## chalcopyrite AgAlSe2 (I-42d), C substituting for Se, 1 in 16
TPSS results
calculated largest eigenvalue gap in the neighborhood of the Fermi level: 1.141 eV
calculated energy gap between occupied and unoccupied states: 0.213 eV
expt.: undoped AgAlSe2 (chalcopyrite, I-42d): band gap 2.55 eV

## KAgCdS2 (P2/c), neutral Cd interstitial, 30-atom cell
DD-r2SCANH results
calculated largest eigenvalue gap in the neighborhood of the Fermi level: 2.192 eV
calculated energy gap between occupied and unoccupied states: 2.192 eV
expt.: undoped KAgCdS2 (alloy, P-3m1): band gap 1.92 eV (diffuse reflectance)

## AuCoO2 (R-3m)
TASK results
calculated largest eigenvalue gap in the neighborhood of the Fermi level: 0.569 eV
calculated energy gap between occupied and unoccupied states: 0.569 eV

## orthorhombic Cu2SiTe3 (Fdd2), germanium-on-silicon substitution (Ge_Si), 1 in every 4 substituted
HSE06 results
calculated largest eigenvalue gap in the neighborhood of the Fermi level: 0.493 eV
calculated energy gap between occupied and unoccupied states: 0.493 eV

## In2SnMoO8 (Cmmm), neutral Sn-on-In antisite, 24-atom cell
DSH results
remark: doubtful: the run may have ended in a false, metastable or unconverged electronic or spin state
calculated largest eigenvalue gap in the neighborhood of the Fermi level: 1.409 eV
calculated energy gap between occupied and unoccupied states: 0.000 eV
net spin magnetic moment per cell: 0.000 μB
largest local magnetic moment (spin contribution): 0.492 μB

## orthorhombic Cd6S5Se (Pmmm), arsenic-on-sulfur substitution (As_S) (site 3 of 3), 1 in every 20 substituted
HSE06 results
calculated largest eigenvalue gap in the neighborhood of the Fermi level: 0.455 eV
calculated energy gap between occupied and unoccupied states: 0.000 eV

## Na2AcBiSe4 (P2/m), neutral O interstitial, 32-atom cell
PBEsol results
calculated largest eigenvalue gap in the neighborhood of the Fermi level: 1.334 eV
calculated energy gap between occupied and unoccupied states: 1.334 eV

## orthorhombic Tl2SnTe5 (Fmmm), neutral thallium-on-tellurium antisite defect (Tl_Te) (site 2 of 4), 32-atom supercell
HSE06 results
calculated largest eigenvalue gap in the neighborhood of the Fermi level: 0.464 eV
calculated energy gap between occupied and unoccupied states: 0.000 eV
expt.: undoped Tl2SnTe5 (phase not stated): band gap 0.25 eV (Seebeck curve shape)

## layered hexagonal MgMoN2, calcium-on-magnesium substitution (Ca_Mg), 1 in every 8 substituted
rev-vdW-DF2 results
calculated largest eigenvalue gap in the neighborhood of the Fermi level: 0.705 eV
calculated energy gap between occupied and unoccupied states: 0.705 eV

## rhombohedral ZnIn2SiO6 (R-3), tin-on-silicon substitution (Sn_Si), 1 in every 4 substituted
HSE06 results
calculated largest eigenvalue gap in the neighborhood of the Fermi level: 3.097 eV
calculated energy gap between occupied and unoccupied states: 3.097 eV

## monoclinic Mg2Cd5STe6 (Cm), neutral sulfur interstitial (S_i), 28-atom supercell
HSE06 results
calculated largest eigenvalue gap in the neighborhood of the Fermi level: 2.050 eV
calculated energy gap between occupied and unoccupied states: 2.050 eV

## triclinic RbSbS2 (P-1), chlorine-on-sulfur substitution (Cl_S) (site 1 of 4), 1 in every 16 substituted
HSE06 results
calculated largest eigenvalue gap in the neighborhood of the Fermi level: 1.321 eV
calculated energy gap between occupied and unoccupied states: 1.321 eV
net spin magnetic moment per cell: 1 μB
largest local magnetic moment (spin contribution): 0.265 μB